InGa5Sb6 (R3, #146), -1% biaxial strain in the (0001) plane
functional: r²SCAN0
theoretical VBM–CBM gap: 1.4 eV

Ga4AlP4Sb (Imm2, #44)
functional: DFT-HSE06
theoretical VBM–CBM gap: 1.4 eV

TaPt3 (Pm-3m, #221)
functional: HSE12
theoretical VBM–CBM gap: 0.0 eV

ordered In0.5Al0.5P (P-4m2, #115), +1% biaxial strain in the (001) plane
functional: DFT-PBEsol
theoretical VBM–CBM gap: 1.6 eV
measured: In0.5Al0.5P (alloy, F-43m): smallest direct gap = 2.69 eV (film, 5 K)

NaRh3B (P6/mmm)
functional: mBEEF
theoretical VBM–CBM gap: 0.0 eV

Ba4SeS3I4 (C2)
functional: GW (G₀W₀@PBEsol)
theoretical VBM–CBM gap: 2.8 eV

Mg2ScWO6 (R3, #146)
functional: DFT-HSE06
remark: doubtful: the run may have ended in a false, metastable or unconverged electronic or spin state
theoretical VBM–CBM gap: 0.0 eV

K3Na6As2P (Immm, #71), -1.5% biaxial strain in the (010) plane
functional: DFT-r2SCAN
theoretical VBM–CBM gap: 1.4 eV

Ni2Co3Pd (P-6m2, #187), -1% biaxial strain in the (11-20) plane
functional: DFT-HSE06
theoretical VBM–CBM gap: 0.0 eV

SO2 (sulfur(IV) oxide) (C2/c, #15)
functional: HSE06+D3(BJ)
remark: doubtful: it relaxed to a cell whose proportions differ from the given one's by over 8%
theoretical VBM–CBM gap: 4.3 eV

TiAu (P4/mmm, #123)
functional: LDA (VWN)
theoretical VBM–CBM gap: 0.0 eV

Sc4Se3STe2 (C2, #5), +2% biaxial strain in the (010) plane, other dimensions held
functional: DFT-HSE06
theoretical VBM–CBM gap: 1.7 eV

RbCs2K2F5 (C2/m)
functional: DFT-HSE06
theoretical VBM–CBM gap: 7.4 eV

Ta2AgF12 (P-1, #2)
functional: HSE12
theoretical VBM–CBM gap: 0.0 eV

ScAuO2 (R-3m, #166)
functional: r²SCANh
theoretical VBM–CBM gap: 3.0 eV

MgAgAs-type LuNiSb, at 12 GPa
functional: MGGAC
theoretical VBM–CBM gap: 0.3 eV

Ga6P5As (Pmm2, #25)
functional: DD-RSH-CAM
theoretical VBM–CBM gap: 2.1 eV

PdGe2TeS4Se (P1, #1)
functional: DFT-r2SCAN
theoretical VBM–CBM gap: 0.5 eV

Ir2ZnGa (I4/mmm, #139)
functional: MS-B86bl
theoretical VBM–CBM gap: 0.0 eV

Pb2TeSe6 (C2/m, #12)
functional: WC
theoretical VBM–CBM gap: 0.0 eV

orthorhombic BeSiN2 (Pna21)
functional: DFT-HSE06
theoretical VBM–CBM gap: 6.5 eV

HgZn3SeTe3 (R3m, #160), at 1 GPa
functional: DFT-r2SCAN
theoretical VBM–CBM gap: 0.3 eV

RuCuAl4 (R-3m, #166)
functional: DFT-HSE06
theoretical VBM–CBM gap: 0.0 eV

Hf2RuCu (Fm-3m), -1.6% uniaxial strain along [110]
functional: DFT-HSE06
theoretical VBM–CBM gap: 0.0 eV

cubic BaCl2 (Fm-3m)
functional: DFT (LDA)
theoretical VBM–CBM gap: 5.6 eV

B3GaAlSb5 (R3m, #160)
functional: HSEsol+SOC
remark: doubtful: the gap is so narrow that the bands may be crossed or inverted
theoretical VBM–CBM gap: 0.1 eV

ordered AlAs0.2Sb0.8 (R3m, #160)
functional: AM05
theoretical VBM–CBM gap: 0.5 eV

Cs2SiClBr5 (I4mm, #107)
functional: DFT-HSE06
theoretical VBM–CBM gap: 3.2 eV

HfV3Ru4 (P4/mmm, #123)
functional: HSEsol
theoretical VBM–CBM gap: 0.0 eV

MoGaAs (P4/nmm), on the lattice of TaGaAs
functional: DFT-r2SCAN
theoretical VBM–CBM gap: 0.0 eV

TaMoB2 (C2, #5)
functional: DFT-r2SCAN
theoretical VBM–CBM gap: 0.0 eV

ReWS2Se2 (Cm, #8)
functional: r²SCAN+rVV10
theoretical VBM–CBM gap: 0.0 eV